Calculated properties

cadmium tin arsenide CdSn$_2$As$_2$ in #166
functional: GGA-PBEsol
mean atomic volume: 24.0 Å^3/atom

Sn$_5$S$_2$Te$_3$ in #8, +1% isotropic strain within the (001) plane
functional: GGA-PBEsol
mean atomic volume: 28.1 Å^3/atom

Be$_2$Ge$_2$P$_3$As in #5
functional: HSE06
mean atomic volume: 17.9 Å^3/atom

RhKTeSe in #160
functional: GGA-PBEsol
mean atomic volume: 24.9 Å^3/atom

ZnHg$_3$Se$_2$Te$_2$ in #160
functional: PET-OMat-S (machine-learned potential)
mean atomic volume: 32.0 Å^3/atom

yttrium zinc arsenide YZnAs in #187
functional: GGA-PBEsol
mean atomic volume: 19.3 Å^3/atom

AlB2-type ZrB$_2$, uniaxial [1$\bar{1}$00] strain of -2.4%
functional: SCAN+rVV10
mean atomic volume: 10.0 Å^3/atom
measured: unstrained ZrB2 (P6/mmm): volume 10.18 Å³/atom (diffraction)

Hf$_6$CNO in #149
functional: MACE-MPA-0 (machine-learned potential)
mean atomic volume: 15.6 Å^3/atom